formula, symmetry, theory, V/N [Å3/atom], experiment
Ga2InSbAs2, C2, PET-OMAD-S+D3(BJ) (machine-learned potential), 25.5, -
K5Sr2Bi3, I4/mmm, PET-OMat-S (machine-learned potential), 45.4, -
Cd3ZnBe2Te6, P1, GGA-PBEsol, 28.6, -
chalcopyrite AlAgTe2, -, PET-OMAD-S (machine-learned potential), 30.0, volume 29.31 Å³/atom (diffraction)
TaNaS2O, P4/mmm, GGA-PBE, 18.6, -
Zn2Li2AsP, P-4m2, r²SCAN, 16.3, -
SiC, Imm2, r²SCAN, 11.3, "SiC (27-layer polytype, R3m): volume 10.34 Å³/atom (diffraction)"
HgCd5STe5, P1, SevenNet-0 (machine-learned potential), 34.7, -
NbTaK2O6, Fm-3m, GGA-PBEsol, 12.7, -
fcc Li, -, GGA-PBE, 20.2, volume 21.35 Å³/atom (diffraction)
monoclinic Ga2S3, -, GGA-PBE, 22.8, "volume 21.34 Å³/atom (294 K, diffraction)"
WTaGeSi3, Amm2, PET-OMat-S (machine-learned potential), 14.6, -